First-principles data

## InGaNAs in R3m, -2% biaxial strain in the (0001) plane
r2SCAN+D4 results
average volume per atom: 18 Å³/atom

## CrB-type YGe in Cmcm, -3.6% uniaxial strain along [100]
optB88-vdW results
average volume per atom: 23 Å³/atom

## KNaS in F-43m
DFT (r2SCAN) results
average volume per atom: 29 Å³/atom

## δ-SnAu in P6_3/mmc
DFT-PBEsol results
average volume per atom: 23 Å³/atom
experimental value: volume = 22.35 Å³/atom (diffraction)

## CoPt8 in I4/mmm
vdW-DF2 results
average volume per atom: 17 Å³/atom

## YAgS2 in P-3m1
PET-OMAD-S+D3(BJ) (machine-learned potential) results
average volume per atom: 20 Å³/atom

## V2W3C5 in P-6m2
DFT (r2SCAN) results
average volume per atom: 10 Å³/atom

## RhMoP in P-62m
DFT-PBEsol results
average volume per atom: 13 Å³/atom

## Nb5Pb3 in Cmmm
DFT (r2SCAN) results
average volume per atom: 20 Å³/atom

## RbHgAuS2 in Cmme
vdW-DF-C09 results
remark: doubtful: it relaxed to a cell whose proportions differ from the given one's by over 8%
average volume per atom: 25 Å³/atom

## InHg2AgS4 in I-42m, +2% uniaxial strain along [001]
hybrid DFT (HSE06) results
average volume per atom: 25 Å³/atom

## Ni3Ba2S5 in Cmmm
hybrid DFT (HSE06) results
average volume per atom: 24 Å³/atom

## Ta2Mo3N5 in P-6m2
optPBE-vdW results
average volume per atom: 11 Å³/atom

## Ga2GeSe in I-42d, at 4 GPa
MS2 results
average volume per atom: 23 Å³/atom

## CaOCl in C2/m
PBEsol+D3 results
average volume per atom: 18 Å³/atom

## AgCu in P-6m2
MS2 results
average volume per atom: 14 Å³/atom

## 4H-carborundum, +3% biaxial strain in the (10-10) plane
OFR2 results
average volume per atom: 11 Å³/atom
experimental value: unstrained SiC (R3m): volume = 10.33 Å³/atom (diffraction)

## Bi5In2Ga3 in I-4m2
DFT-PBEsol results
average volume per atom: 34 Å³/atom

## In2PtCa in Cmcm
DFT (r2SCAN) results
average volume per atom: 23 Å³/atom

## In2ScN3 in P-3m1, -0.5% biaxial strain in the (0001) plane
PET-OMat-S+D3(BJ) (machine-learned potential) results
average volume per atom: 12 Å³/atom

## V4NiPd in P2/m
hybrid DFT (HSE06) results
average volume per atom: 13 Å³/atom

## MoAl in Pm-3m
HSEsol results
average volume per atom: 15 Å³/atom

## Nb2Al in I4/mcm
DFT (r2SCAN) results
average volume per atom: 17 Å³/atom

## Ni2HfCa in P4/mmm
PET-OMat-S (machine-learned potential) results
average volume per atom: 18 Å³/atom